## orthorhombic GeTiO4 (Cmmm, orthorhombic), lattice fixed to that of GeSiO4
DFT-PBEsol results
calculated energy band gap: 1.48 eV

## orthorhombic CdAgCu (Imma, orthorhombic)
DFT-PBEsol results
d_max from Cd to its first coordination shell: 3.245 Å

## MnNiP (P-62m), -1.6% biaxial strain in the (11-20) plane
DFT-PBEsol results
magnetic moment per atom: 0.73 Bohr magnetons per atom

## trigonal ZnTiBi2 (P3m1, trigonal), +2.4% (0001) biaxial strain, out-of-plane dimension fixed
DFT-PBE results
mean NN distance: 2.776 Å
shortest Zn–X distance (X in the first shell): 2.785 Å
d_max from Zn to its first coordination shell: 3.032 Å

## Ti8Si5Ge3 (Pm)
DFT-PBEsol results
formation energy: -0.62 eV atom⁻¹

## monoclinic WS3 (P21/c, monoclinic)
DFT-PBEsol results
mean first-shell distance at the S site: 2.264 Å

## orthorhombic PdSi, -1.5% biaxial strain parallel to (001)
DFT-PBE results
N(E) within ~0.2 eV of EF: 0.276 states/eV per atom
strain energy per atom: 4.663 meV/atom
mean in-plane stress (negative in compression): -3.301 GPa

## rhombohedral GeSi2N4 (R3m, rhombohedral)
HSE06@PBE results
calculated min. direct gap: 3.970 eV

## HfZrTi2Ge4Si4 (C2)
DFT-PBE results
N(E) within ~0.4 eV of EF: 0.341 states/eV per atom

## trigonal GeSi4C5 (P3m1, trigonal)
DFT (r2SCAN) results
calculated energy band gap: 1.81 eV

## MoSSe, nanosheet, ε_biax = +1% in plane
DFT (r2SCAN) results
electron affinity: 4.36 eV

## Y3NbO7 (Cmmm)
DFT (r2SCAN) results
lattice parameter along the a axis: 7.360 Å
unit-cell parameter b: 10.54 Å
unit-cell edge length c: 3.810 Å
density: 5.301 g cm⁻³
mean NN distance: 2.091 Å
shortest Nb–X distance (X in the first shell): 1.905 Å

## tetragonal Ba2CrSn2O8 (P4bm, tetragonal)
DFT (r2SCAN) results
magnetic moment per atom: 0.15 Bohr magnetons per atom

## monoclinic RbLiF2 (C2/c, monoclinic), uniaxial [100] strain of -1%
DFT-PBEsol results
remark: doubtful
reciprocal of the direction-averaged inverse hole effective mass: 8.059 m₀

## ZrSn3S8 (R-3m), +0.75% biaxial strain in the (0001) plane
DFT-PBE results
remark: doubtful
CBM effective mass: 0.18 m₀

## trigonal InGaSb2 (P3m1, trigonal)
DFT (r2SCAN) results
remark: doubtful: it includes the strain energy of another functional's geometry
formation energy: -0.20 eV atom⁻¹

## orthorhombic LuGaYN3 (Imm2, orthorhombic), at p = 3 GPa
DFT-PBE results
reciprocal of the direction-averaged inverse hole effective mass: 0.513 m₀

## tetragonal GaAlP2 (P-4m2, tetragonal), at p = 1.5 GPa
DFT-PBEsol results
average volume per atom: 20.0 Å³ per atom

## sulvanite Cu3NbS4
AM05+U results
average volume per atom: 20.6 Å³ per atom
experiment: volume 20.80 Å³/atom (294 K, diffraction)

## triclinic CuPbF6 (P-1, triclinic)
DFT (r2SCAN) results
maximum spin magnetic moment on a single atom: 0.846 Bohr magnetons

## Al4Te2SeS (P31m)
PBE+D3(BJ) results
formation energy: -0.48 eV atom⁻¹

## tetragonal HfZrO4 (P-4m2, tetragonal), uniaxial [110] strain of +1.6%
DFT-PBEsol results
average volume per atom: 11.1 Å³ per atom

## GeSi5N8 (Pm), +1.6% uniaxial strain along [100]
GLLB-SC results
calculated energy band gap: 6.04 eV

## Ga4TeSe3 (P3m1)
r2SCAN+D3(BJ) results
calculated energy band gap: 0.86 eV

## trigonal Ti2NbN3 (P-3m1, trigonal), uniaxial [0001] strain of +0.75%
BLYP results
N(E) within ~0.2 eV of EF: 0.495 states/eV per atom
strain energy per atom: 0.579 meV/atom
uniaxial tensile stress (negative in compression): 2.383 GPa

## WSSe, sheet, +0.8% biaxial strain in its plane
DFT (r2SCAN) results
strain energy per atom: 1.932 meV/atom
mean in-plane 2D stress (positive = tensile): 1.342 N/m

## rhombohedral Sc4InN5 (R-3m, rhombohedral), [0001], [1-100] shear strain component = +1.12%
SevenNet-0 (machine-learned potential) results
strain energy per atom: 0.373 meV/atom
τ: 0.919 GPa

## orthorhombic HfSnO4 (Pmma, orthorhombic)
DFT (LDA) results
CBM effective mass: 0.78 m₀

## GaS, nanosheet, uniaxial strain εyy = +1%, y in-plane and ⊥ shortest lattice vector
DFT-PBE results
calculated min. direct gap: 2.359 eV

## orthorhombic CdZn3S2Se2 (Cmm2, orthorhombic), +1.6% biaxial strain parallel to (100)
PBEsol+D3 results
average volume per atom: 22.3 Å³ per atom

## Sb2SeTe2, nanosheet
DFT-PBE results
remark: without LO-TO splitting
highest optical phonon frequency at Γ: 180 cm-1

## orthorhombic CaGdPt2B2 (Pmc21, orthorhombic)
PBE+U results
magnetic moment per atom: 0.00 Bohr magnetons per atom